formula	space group	case	theory	result	experimental value
NbCo2Al	P4/mmm, no. 123	-	SevenNet-0 (machine-learned potential)	elastic constant C44 46.88 GPa; Poisson's ratio (Hill average) 0.405; longitudinal speed of sound in a polycrystal 6.139 km/s; transverse speed of sound in a polycrystal 2.458 km/s; elastic Debye temperature 351.5 K	-
WSi	Pm-3m, no. 221	-	DFT (PBEsol)	elastic constant C44 98.68 GPa; Poisson's ratio (Hill average) 0.380; longitudinal speed of sound in a polycrystal 5.149 km/s; transverse speed of sound in a polycrystal 2.266 km/s; elastic Debye temperature 316.4 K	-
CsCl-type TiTc	-	-	DFT (LDA)	elastic constant C44 67.41 GPa; Poisson's ratio (Hill average) 0.335; longitudinal speed of sound in a polycrystal 6.395 km/s; transverse speed of sound in a polycrystal 3.184 km/s; elastic Debye temperature 440.6 K	-
CdP2O6	P-31m, no. 162	-	PET-OMat-S (machine-learned potential)	elastic constant C44 40.43 GPa; Poisson's ratio (Hill average) 0.287; longitudinal speed of sound in a polycrystal 7.281 km/s; transverse speed of sound in a polycrystal 3.981 km/s; elastic Debye temperature 611.5 K	-
Sn2GeSi	P-4m2	+2.4% biaxial strain in the (001) plane	DFT (PBEsol)	elastic constant C44 42.39 GPa; energy relative to the unstrained cell 8.589 meV/atom; mean in-plane stress, positive in tension 2.050 GPa; Poisson's ratio (Hill average) 0.225; longitudinal speed of sound in a polycrystal 4.399 km/s; transverse speed of sound in a polycrystal 2.620 km/s	-
BPS4	I-4, no. 82	-	MACE-MPA-0 (machine-learned potential)	elastic constant C44 28.87 GPa; Poisson's ratio (Hill average) 0.243; longitudinal speed of sound in a polycrystal 5.154 km/s; transverse speed of sound in a polycrystal 3.003 km/s; elastic Debye temperature 368.6 K	-
NbRu2Al	P4/mmm, no. 123	-	PET-OMAD-S (machine-learned potential)	elastic constant C44 105.0 GPa; Poisson's ratio (Hill average) 0.279; longitudinal speed of sound in a polycrystal 6.355 km/s; transverse speed of sound in a polycrystal 3.521 km/s; elastic Debye temperature 480.5 K	-
MgCdS2	P3m1	-	PET-OMAD-S (machine-learned potential)	elastic constant C44 15.03 GPa; Poisson's ratio (Hill average) 0.371; longitudinal speed of sound in a polycrystal 4.738 km/s; transverse speed of sound in a polycrystal 2.145 km/s; elastic Debye temperature 250.9 K	-
face-centered cubic Ir	-	external pressure of 12 GPa	DFT (PBEsol)	elastic constant C44 317.1 GPa; Poisson's ratio (Hill average) 0.251; longitudinal speed of sound in a polycrystal 5.888 km/s; transverse speed of sound in a polycrystal 3.397 km/s; elastic Debye temperature 469.4 K	Ir (Fm-3m) at ambient pressure: Poisson's ratio 0.26, transverse speed of sound 3.042 km/s (polycrystal, 293 K), Debye temperature 420 K (calorimetric, fit of specific heat); Ir (cubic, Fm-3m) at ambient pressure: longitudinal speed of sound 5.416 km/s (0 K); Ir (fcc, Fm-3m) at ambient pressure: C44 263 GPa
LaSe	Fm-3m, no. 225	in the unit cell of LaSb	DFT (r2SCAN)	elastic constant C44 17.50 GPa; Drude plasma energy (mean over directions) 4.421 eV; resistivity times mean free path, ρλ (mean over directions) 14.05 10⁻¹⁶ Ω m²; Poisson's ratio (Hill average) 0.166; longitudinal speed of sound in a polycrystal 3.077 km/s; transverse speed of sound in a polycrystal 1.947 km/s	-
PbFCl-type BaFBr	-	-	PET-OMAD-S (machine-learned potential)	elastic constant C44 17.94 GPa; Poisson's ratio (Hill average) 0.310; longitudinal speed of sound in a polycrystal 3.440 km/s; transverse speed of sound in a polycrystal 1.805 km/s; elastic Debye temperature 206.5 K	C44 20.9 GPa (sound velocities)
B1 CaO	-	-	DFT (PBE)	elastic constant C44 75.70 GPa; Poisson's ratio (Hill average) 0.216; longitudinal speed of sound in a polycrystal 7.882 km/s; transverse speed of sound in a polycrystal 4.746 km/s; elastic Debye temperature 647.1 K	C44 80 GPa (Brillouin scattering), Poisson's ratio 0.21 (lime), longitudinal speed of sound 8.211 km/s (rock salt, 298 K, Hill average of single-crystal constants, pulse ultrasonics), transverse speed of sound 4.928 km/s (rock salt, single crystal, 298 K, Hill average from single-crystal constants, ultrasonic pulse), Debye temperature 648 K (from elastic constants at 80-270 K)